First-principles data

- zirconium tantalum silicide ZrTa$_{3}$Si$_{4}$ (Pmm2): PET-OMat-S (machine-learned potential) V/N 17 Å³ per atom
- LiScSTe (Pmm2): DFT (PBE) V/N 23 Å³ per atom
- ordered MoS$_{0.25}$Te$_{1.75}$ (P3m1): rev-vdW-DF2 V/N 24 Å³ per atom
- GeSi$_{2}$N$_{4}$ (P2$_{1}$/m), -2% biaxial strain in the (001) plane: DFT (PBEsol) V/N 11 Å³ per atom
- tin lead sulfide SnPb$_{3}$S$_{4}$ (Cmmm), at 4 GPa: DFT (LDA) V/N 24 Å³ per atom
- HgMg2Te3 (P3m1): DFT (PBEsol) V/N 34 Å³ per atom
- SnSiO4 (P321): DFT (r2SCAN) V/N 19 Å³ per atom
- corundum-type gallium oxide, +1% biaxial strain in the (0001) plane: PET-OMAD-S (machine-learned potential) V/N 10 Å³ per atom; vs experiment: unstrained Ga2O3 (C2/m): volume 10.44 Å³/atom (273 K, diffraction)
- fluorite-type CoSi2 (Fm-3m): DFT (PBEsol) V/N 13 Å³ per atom; vs experiment: volume 12.87 Å³/atom (diffraction)
- Li2CrO3 (Cc): PET-OMat-S (machine-learned potential) V/N 9 Å³ per atom
- cubic germanium telluride (Fm$\bar{3}$m): DFT (LDA) V/N 25 Å³ per atom; vs experiment: volume 27.27 Å³/atom (diffraction)
- palladium nickel silicide PdNiSi$_{2}$ (Pmc2$_{1}$): DFT (r2SCAN) V/N 13 Å³ per atom
- B2 ruthenium aluminide: PET-OMAD-S (machine-learned potential) V/N 13 Å³ per atom; vs experiment: volume 13.39 Å³/atom (diffraction)
- AgMgHBr2 (Pmmm): DFT (LDA) V/N 19 Å³ per atom
- CrNiAg$_{4}$ intermetallic (P6$_{2}$22): DFT (PBE) V/N 17 Å³ per atom
- ordered Hf$_{0.25}$Zr$_{0.75}$Se$_{2}$ (P$\bar{4}$3m): DFT (PBEsol) V/N 23 Å³ per atom
- Hf$_{3}$BC$_{2}$ (I4/mmm), at 12 GPa: DFT (PBE) V/N 12 Å³ per atom
- VMn intermetallic (Pm$\bar{3}$m): DFT (PBEsol) V/N 11 Å³ per atom; vs experiment: volume 12.19 Å³/atom (diffraction)
- Au$_{3}$Cu$_{3}$Sn$_{2}$ intermetallic (R$\bar{3}$m): PW91 V/N 18 Å³ per atom
- TeMoSe$_{6}$ (Pmm2): DFT (PBE) V/N 36 Å³ per atom
- CsPbBr$_{2}$I (Amm2), +3% uniaxial strain along [100]: PET-OMAD-S+D3(BJ) (machine-learned potential) V/N 43 Å³ per atom
- lutetium samarium telluride LuSmTe$_{2}$ (R$\bar{3}$m): PET-OMat-S (machine-learned potential) V/N 29 Å³ per atom
- 4H diamond (carbon): DFT (PBEsol) V/N 6 Å³ per atom; vs experiment: C (Fd-3m): volume 5.67 Å³/atom (303 K, diffraction)
- barium scandium niobium oxide Ba$_{2}$ScNbO$_{6}$ (P4/mmm), -0.5% uniaxial strain along [110]: DFT (r2SCAN) V/N 14 Å³ per atom